SnSF2 (P4/mmm, no. 123)
functional: AM05
density of states within about 0.2 eV of the Fermi energy: 1.072 states/eV per atom
mean Fermi speed: 1.615 10⁵ m/s
G_Hill: 27.32 GPa
Young's modulus (Voigt–Reuss–Hill average): 69.24 GPa
single-crystal elastic constant C11: 157.7 GPa
single-crystal elastic constant C12: 1.96 GPa

wurtzite InAs (P6_3mc, no. 186)
functional: GFN1-xTB (tight binding)
single-crystal elastic constant C44: 11.22 GPa
ν (Hill average): 0.373
estimated Vickers hardness (empirical correlation): 2.213 GPa
vL (polycrystal): 3.599 km/s
transverse acoustic velocity vT in polycrystalline form: 1.617 km/s
Debye temperature from elastic constants: 178.6 K
measured: InAs (F-43m): Poisson's ratio = 0.3, Knoop hardness = 381 kgf/mm², or 3.74 GPa (300 K), longitudinal speed of sound = 4.28 km/s, transverse speed of sound = 2.35 km/s; InAs (zincblende, F-43m): Debye temperature = 251 K (calorimetric, low-temperature limit)

tetragonal PbTiO3
functional: r²SCAN
E_f: -2.59 eV atom⁻¹
measured: formation enthalpy = -1195 kJ/mol (298 K)

Cs6Cr2O5 (Cm, no. 8), -0.5% axial strain in the [100] direction
functional: GGA-PBE
lattice parameter along the a axis: 7.662 Å
lattice constant b: 12.29 Å
unit cell dimension c: 7.594 Å
density: 4.633 g/cm^3
mean nearest-neighbour distance: 2.393 Å
shortest Cr–X distance (X in the first shell): 1.786 Å

Ga3ScO6 (R3, no. 146)
functional: SevenNet-l3i5 (machine-learned potential)
E_f: -2.22 eV atom⁻¹

Ba2SiO4 (Pnma), at 6 GPa
functional: GGA-PBEsol
V/N: 14.6 Å3/atom
measured: Ba2SiO4 (Pnma) at ambient pressure: volume = 15.84 Å³/atom (diffraction)

alpha-Hg2MoO4
functional: r²SCAN+rVV10
me*: 0.60 m_0

HfN (P63/mmc)
functional: r²SCAN
density of states within about 0.2 eV of the Fermi energy: 0.247 states/eV per atom

Sb2S3, sheet, ε = +1.6% along the shortest lattice translation, zero transverse strain
functional: PET-OMAD-S (machine-learned potential)
total energy per atom referenced to zero strain: 1.207 meV atom⁻¹
uniaxial stress (tension positive): 0.903 N/m

H2MnFeO4 (Pmc21)
functional: GGA-PBEsol
net magnetic moment μ: 0.13 Bohr magnetons per atom

ZrO2 (P42/nmc), +3% biaxial strain in the (001) plane
functional: HSE06
calculated band gap: 5.07 eV
measured: unstrained ZrO2 (tetragonal, P42/nmc): band gap = 5.8 eV

Ge2V2Te5 (P3m1, no. 156)
functional: r²SCAN+rVV10
remark: doubtful
density of states within about 0.4 eV of the Fermi energy: 0.571 states/eV per atom
near-EF spin polarization: 75.93 %

NbSi2C3 (P3m1), -1.2% biaxial strain in the (11-20) plane
functional: LDA
density of states within about 0.4 eV of the Fermi energy: 0.299 states/eV per atom
total energy per atom referenced to zero strain: 4.816 meV atom⁻¹
average in-plane normal stress (+ tensile, − compressive): -5.667 GPa

SiO2 (Pna2_1, no. 33), +0.75% [100]/[010] shear strain
functional: r²SCAN
calculated lowest direct bandgap: 6.269 eV
measured: unstrained SiO2 (P42/mnm): optical gap = 8.75 eV (single crystal, 290 K, optical absorption threshold)

SnSi5C6 (Cm), -2.4% biaxial strain in the (001) plane
functional: MACE-MPA-0 (machine-learned potential)
V/N: 11.1 Å3/atom

ordered GaP0.6As0.4 (R3m, no. 160), -3% axial strain in the [1-100] direction
functional: vdW-DF2
me*: 0.06 m_0

PbSrRu2O6 (Imm2, no. 44)
functional: GGA-PBE
density: 7.840 g/cm^3
mean nearest-neighbour distance: 2.112 Å
lattice parameter along the a axis: 5.597 Å
lattice constant b: 7.892 Å
unit cell dimension c: 5.687 Å
avg. NN distance at the Pb site (12 neighbors): 2.821 Å

Sc2InAlN4 (P2/m), -1% biaxial strain in the (001) plane
functional: LDA
lattice parameter along the a axis: 5.254 Å
lattice constant b: 3.103 Å
unit cell dimension c: 5.446 Å
density: 5.705 g/cm^3
mean nearest-neighbour distance: 2.150 Å
shortest Al–X distance (X in the first shell): 2.102 Å

W4HfCN4 (R3m)
functional: MACE-MPA-0 (machine-learned potential)
lowest optical phonon frequency at Γ (imaginary shown as negative): -77.41 cm⁻¹

InGaAlP3 (Cm), -1.5% uniaxial strain along [010]
functional: r²SCAN
V/N: 21.8 Å3/atom

ScInSi2O7 (C2, no. 5)
functional: GGA-PBE
calculated lowest direct bandgap: 3.639 eV

CuAu-I ordered In0.5Ga0.5As (P-4m2, no. 115), +1% axial strain in the [110] direction
functional: GGA-PBEsol
average lateral strain: -0.343 %

SbVC2 (P63mc)
functional: PET-OMat-S (machine-learned potential)
bulk modulus B0: 108 GPa

ordered Cd0.5Zn0.5Se (P3m1, no. 156)
functional: MACE-MPA-0 (machine-learned potential)
remark: without LO-TO splitting
highest Γ-point phonon frequency: 190 cm⁻¹